With DFT-PBEsol, we obtain for GaAlN2 (P4/mmm) (-0.8% biaxial strain in the (001) plane) (remark: without LO-TO splitting) a highest optical phonon frequency at Γ of 633 cm⁻¹. Experimentally, unstrained Al2O3 (corundum, R-3c) has a highest zone-centre phonon of 751 cm⁻¹ (ceramic, Raman backscattering). With PET-OMAD-S+D3(BJ) (machine-learned potential), we obtain for theta-Al2O3 (+1% biaxial strain in the (001) plane) (remark: without LO-TO splitting) a highest optical phonon frequency at Γ of 822 cm⁻¹. In the lab, unstrained ZrSiS (tetragonal PbFCl-type, P4/nmm) shows a highest zone-centre phonon of 347 cm⁻¹ (single crystal, 300 K, Raman spectroscopy). Calculations on ZrSiS (P4/nmm) (+0.8% uniaxial strain along [100]) with DFT-PBE (remark: without LO-TO splitting) yield a highest optical phonon frequency at Γ of 336 cm⁻¹. With DFT-PBE, we obtain for SiGeO4 (Pmn21) (remark: without LO-TO splitting) a highest optical phonon frequency at Γ of 869 cm⁻¹. With DFT-PBEsol, we obtain for InGaSe2 (P4/mmm) (remark: without LO-TO splitting) a highest optical phonon frequency at Γ of 158 cm⁻¹. With DFT-PBEsol, we obtain for Ni3SO6 (R3) (remark: not the ground state; without LO-TO splitting) a highest optical phonon frequency at Γ of 662 cm⁻¹. Calculations on C14 TaMn2 (-0.8% biaxial strain in the (0001) plane) with CHGNet 0.3.0 (machine-learned potential) (remark: without LO-TO splitting) yield a highest optical phonon frequency at Γ of 229 cm⁻¹. Calculations on a nanosheet of GeSSe (-3% biaxial strain in its plane) with MACE-MPA-0 (machine-learned potential) (remark: without LO-TO splitting) yield a highest optical phonon frequency at Γ of 325 cm⁻¹. With rigid-ion Morse (force field), we obtain for SnSiO4 (Ima2) (remark: without LO-TO splitting) a highest optical phonon frequency at Γ of 999 cm⁻¹. In experiments on Si0.5Ge0.5 (diamond-type random alloy, Fd-3m), the highest zone-centre phonon is 490 cm⁻¹ (film, 300 K, Raman scattering). With r²SCAN+rVV10, we obtain for zincblende SiGe (remark: without LO-TO splitting) a highest optical phonon frequency at Γ of 418 cm⁻¹. When Ge3N4 (Fd-3m) at ambient pressure is measured, the highest zone-centre phonon is 854 cm⁻¹ (polycrystal, Raman). Calculations on Ge3N4 (P31c) (at 4 GPa) with PET-MAD-S 1.6 (machine-learned potential) (remark: without LO-TO splitting) yield a highest optical phonon frequency at Γ of 912 cm⁻¹. With PET-OMat-S (machine-learned potential), we obtain for WNbC (P3m1) (remark: without LO-TO splitting) a highest optical phonon frequency at Γ of 643 cm⁻¹. With DFT-PBE, we obtain for LiAg2 (Fd-3m) (remark: without LO-TO splitting) a highest optical phonon frequency at Γ of 240 cm⁻¹. Calculations on Hf3Nb2C5 (I4/mmm) with PET-MAD-S 1.6 (machine-learned potential) (remark: without LO-TO splitting) yield a highest optical phonon frequency at Γ of 631 cm⁻¹. Calculations on AuGaTe2 (R-3m) with PET-OMAD-S (machine-learned potential) (remark: without LO-TO splitting) yield a highest optical phonon frequency at Γ of 136 cm⁻¹. Calculations on YAg2 (I4/mmm) (+0.75% shear strain between [110] and [001]) with DFT-PBE (remark: without LO-TO splitting) yield a highest optical phonon frequency at Γ of 164 cm⁻¹. With PBE+D3(BJ), we obtain for CaCdCl4 (P2/m) (remark: without LO-TO splitting) a highest optical phonon frequency at Γ of 262 cm⁻¹. Calculations on PbSrTi2O6 (P4/mmm) (on the lattice of BaSrTi2O6) with DFT-PBEsol (remark: without LO-TO splitting) yield a highest optical phonon frequency at Γ of 747 cm⁻¹. With MACE-MPA-0 (machine-learned potential), we obtain for SnCu3Hf4O12 (Im-3) (remark: without LO-TO splitting) a highest optical phonon frequency at Γ of 698 cm⁻¹. Experimentally, Li2O (antifluorite, Fm-3m) has a highest zone-centre phonon of 520 cm⁻¹ (powder, Raman spectroscopy). With DFT-PBEsol, we obtain for Li2O (Pn-3m) (remark: without LO-TO splitting) a highest optical phonon frequency at Γ of 754 cm⁻¹. With DFT-PBEsol, we obtain for HfTi2GeO8 (Pmm2) (remark: without LO-TO splitting) a highest optical phonon frequency at Γ of 751 cm⁻¹. Calculations on MgZnO2 (R3m) (+0.8% biaxial strain in the (0001) plane) with DFT-PBE (remark: without LO-TO splitting) yield a highest optical phonon frequency at Γ of 522 cm⁻¹. With DFT (LDA), we obtain for ZrWSiN (R3m) (remark: without LO-TO splitting) a highest optical phonon frequency at Γ of 583 cm⁻¹. Calculations on PbZn5SeTe5 (P3m1) with DFT-PBEsol (remark: without LO-TO splitting) yield a highest optical phonon frequency at Γ of 206 cm⁻¹. With DFT-PBE, we obtain for LaYO3 (P3m1) (+2.4% biaxial strain in the (0001) plane, other dimensions held) (remark: without LO-TO splitting) a highest optical phonon frequency at Γ of 471 cm⁻¹. With PET-OMat-S (machine-learned potential), we obtain for K3NaPb8 (P3m1) (remark: without LO-TO splitting) a highest optical phonon frequency at Γ of 104 cm⁻¹. Calculations on IrSn2 (Fm-3m) (at 4 GPa) with DFT-PBE (remark: without LO-TO splitting) yield a highest optical phonon frequency at Γ of 157 cm⁻¹. With SevenNet-l3i5 (machine-learned potential), we obtain for MgCdZnO3 (Cm) (+3% shear strain between [010] and [001]) (remark: without LO-TO splitting) a highest optical phonon frequency at Γ of 523 cm⁻¹. Experiment gives unstrained GaN (P63mc) a highest zone-centre phonon of 692 cm⁻¹ (300 K, inelastic x-ray scattering). Calculations on hexagonal GaN (+2% biaxial strain in the (0001) plane, other dimensions held) with DFT-PBEsol (remark: without LO-TO splitting) yield a highest optical phonon frequency at Γ of 651 cm⁻¹. Calculations on CuZnSn2O6 (R3) with SevenNet-0 (machine-learned potential) (remark: without LO-TO splitting) yield a highest optical phonon frequency at Γ of 557 cm⁻¹. In the lab, unstrained CuInO2 (3-layer polytype, R-3m) shows a highest zone-centre phonon of 678 cm⁻¹ (powder, Raman). Calculations on 3R-CuInO2 (+1% biaxial strain in the (10-10) plane) with DFT-PBEsol (remark: without LO-TO splitting) yield a highest optical phonon frequency at Γ of 639 cm⁻¹. With MACE-MPA-0 (machine-learned potential), we obtain for Ca3VCAs2 (P-6m2) (remark: without LO-TO splitting) a highest optical phonon frequency at Γ of 307 cm⁻¹.